- orthorhombic MgHg₂Se₂Te (space group Imm2): r2SCAN meta-GGA m_h* (harmonic average over directions) 0.133 m0
- cubic magnesium hafnium nitride MgHf₃N (space group Pm3̄m): LAK ΔE_f -0.65 eV atom⁻¹
- Bi2Te2Se (space group Cm): GFN1-xTB (tight binding) maximum phonon frequency at Γ (simulation cell) 188.9 1/cm, ΔE_mix vs. R3̄m Bi₂Te₃ and R3̄m Bi₂Se₃ 6.070 meV atom⁻¹
- MgLa2SnO6 (space group R-3), +2.4% uniaxial strain along [0001]: PET-OMAD-S+D3(BJ) (machine-learned potential) (remark: without LO-TO splitting) highest phonon wavenumber at q = 0 (without LO–TO splitting) 633 1/cm; vs measured: unstrained MgLa2SnO6 (P21/c): highest zone-centre phonon 668.6 cm⁻¹ (powder, Raman)
- tetragonal platinum (space group I4/mmm): DFT (PBEsol) DOS within ~0.2 eV of E_F 1.091 states/eV per atom, mean Fermi velocity ⟨v_F⟩ 6.730 10⁵ m/s, isotropically averaged Drude plasma energy 10.13 eV, ab-plane unscreened plasma frequency 9.896 eV, bare c-axis plasma frequency ω_p,c 10.57 eV, ⟨ρλ⟩ (orientational average) 3.821 10⁻¹⁶ Ω m²; vs measured: Pt (Fm-3m): plasma energy 5.1 eV; Pt (fcc, Fm-3m): plasma energy 5.15 eV (optical)
- trigonal Hf₄TiS₆Se₄ (space group P3m1), -0.5% uniaxial strain along [1-100]: HLE17 calculated band gap E_g 0.45 eV
- NiAs-type niobium monosulfide: DFT (PBEsol) softest optical mode frequency at q = 0 (negative if unstable) 155.3 1/cm
- tetragonal SrLa₂CSn (space group P4/mmm): HSE06 hybrid DFT DOS within ~0.4 eV of E_F 0.190 states/eV per atom, maximum phonon frequency at Γ (simulation cell) 428.5 1/cm
- monoclinic Sb₃Al₂AsN₂P₂ (space group Cm): vdW-DF-cx ΔE_f -0.04 eV atom⁻¹
- tetragonal Hf-Ru compound Hf₂Ru (space group P4/mmm): r2SCAN meta-GGA ρ_ab (phonon-limited, 300 K) 26.59 μΩ cm, c-axis resistivity due to electron-phonon scattering at 300 K 54.43 μΩ cm, electron-phonon coupling constant λ 0.625, mean free path of electrons at 300 K 6.357 nm
- monoclinic RbC₂N₂Br (space group C2/m), -2.25% biaxial strain in the (001) plane, other dimensions held: EV93 average high-frequency dielectric constant 2.270, static refractive index n(0) averaged over directions 1.507
- tetragonal Al-Zr-In compound AlZrIn₆ (space group P4/mmm): DFT (PBEsol) softest optical mode frequency at q = 0 (negative if unstable) 54.28 1/cm, ρ_ab (phonon-limited, 300 K) 39.26 μΩ cm, c-axis resistivity due to electron-phonon scattering at 300 K 18.06 μΩ cm, electron-phonon coupling constant λ 0.503, mean free path of electrons at 300 K 7.408 nm
- trigonal scandium molybdenum tin nitride ScMoSnN (space group P3̄m1): DFT (PBEsol) softest optical mode frequency at q = 0 (negative if unstable) 70.03 1/cm
- triclinic AlIn₅SbAs₅ (space group P1): r²SCAN+SOC (remark: doubtful: it includes the strain energy of another functional's geometry) ΔE_mix vs. Cm In₆SbAs₅ and Cm Al₆SbAs₅ 5.456 meV atom⁻¹
- tetragonal strontium zinc phosphide SrZn₂P₄ (space group I4/mmm): r2SCAN meta-GGA volume 20.7 Å3/atom
- monoclinic Tl₄I₃Cl (space group Cm): rVV10 CBM effective mass 0.32 m0
- tetragonal W-Pd compound WPd₄ (space group I4/mmm): LAK calculated band gap E_g 0.00 eV
- As2OSe2 (space group C2/m): r²SCAN+D3(BJ) calculated density 4.945 g/cm³, avg. NN distance r_NN 2.169 Å, lattice parameter a 14.07 Å, cell length b 3.541 Å, c-axis length 8.993 Å, conventional unit-cell parameter β 104.0 deg
- rhombohedral indium gallium nitride In₄GaN₅ (space group R3̄m): HSE06 hybrid DFT B_0 200 GPa
- BaCaS2 (space group P63/mmc): N12 calculated smallest direct gap 2.722 eV
- rhombohedral CdAlAsSe (space group R3m), -1% biaxial strain in the (0001) plane: SCAN calculated smallest direct gap 1.524 eV
- tetragonal cadmium selenide (space group P4₂/mnm): GAM (remark: doubtful) static ε_r 11.9; vs measured: CdSe (wurtzite, P63mc): static permittivity 10.6 (300 K)
- monoclinic InGaS₂Te (space group Cc): HSE06 hybrid DFT transverse acoustic velocity v_T in polycrystalline form 1.786 km/s, Debye temperature (elastic) 191.6 K
- LaCuPdIn (space group R3m), on the lattice of LaPtPdIn: r2SCAN meta-GGA avg. NN distance r_NN 2.781 Å, average of the 10 shortest interatomic distances from the Cu site 2.958 Å
- monoclinic yttrium scandium indium nitride YScIn₂N₄ (space group C2/m): DFT (PBEsol) volume 12.6 Å3/atom
- monoclinic Sn₃SiGe₄ (space group Cm), +3% uniaxial strain along [001], other dimensions held: PET-OMat-S (machine-learned potential) softest optical mode frequency at q = 0 (negative if unstable) 39.18 1/cm
- rhombohedral Pb₃Sn₂S₄Se (space group R3m): optB88-vdW ΔE_f -0.66 eV atom⁻¹
- trigonal Ni-Ga-Sn compound Ni₂Ga₂Sn (space group P3̄m1), -4.5% biaxial strain in the (0001) plane, other dimensions held: DFT (PBEsol) softest optical mode frequency at q = 0 (negative if unstable) 135.7 1/cm
- rhombohedral Pb₆ZnS₂Se₅ (space group R3m): DFT-LDA calculated smallest direct gap 0.926 eV
- monoclinic ZrTi₂S₅Se (space group Cm): HSE06 hybrid DFT (remark: doubtful: it includes the strain energy of another functional's geometry) ΔE_f -1.51 eV atom⁻¹
- Sr2Pd2SbAs (space group C2/m): HSE06 hybrid DFT volume 25.6 Å3/atom
- trigonal rubidium potassium bromide Rb₂KBr₃ (space group P3̄m1): HSE06 hybrid DFT ΔE_f -1.93 eV atom⁻¹